Computed values

r2SCANh gives tetragonal BaO2 (I4/mmm, no. 139) a calculated minimum direct band gap of 3.50 eV. Experiment gives Tl2SnS3 (C2/m) a band gap of 1.44 eV (monoclinic). r2SCAN0 predicts that Tl2SnS3 (C2/m, no. 12) (at the r2SCAN+rVV10 geometry) has a calculated minimum direct band gap of 2.33 eV. B3LYP predicts that rock-salt MgS (Fm-3m, no. 225) has a calculated minimum direct band gap of 5.11 eV. r2SCAN gives ZnWO4 (P2/c) a calculated minimum direct band gap of 3.33 eV. When KBiSe2 (alloy, Fm-3m) is measured, the band gap is 0.84 eV (diffuse reflectance). PBE0 predicts that alpha-NaFeO2-type KBiSe2 has a calculated minimum direct band gap of 2.74 eV. As measured, BaMoO4 (I41/a) has an optical gap of 4.47 eV (scheelite, powder, ball-milled 30 min at 850 rpm, crystallite size 27 nm, UV-Vis absorption). PBE0 gives scheelite-type BaMoO4 (I41/a) (on the r2SCAN structure) a calculated minimum direct band gap of 6.36 eV. r2SCANh gives LaSbS2Br2 (P21/c, no. 14) (at the r2SCAN+rVV10 geometry) a calculated minimum direct band gap of 3.07 eV. When As2O3 (P21/c) is measured, the band gap is 4.0 eV (monoclinic). G0W0@HSE06 predicts that claudetite (As2O3) (P21/c) (on the r2SCAN+rVV10 structure) has a calculated minimum direct band gap of 6.52 eV.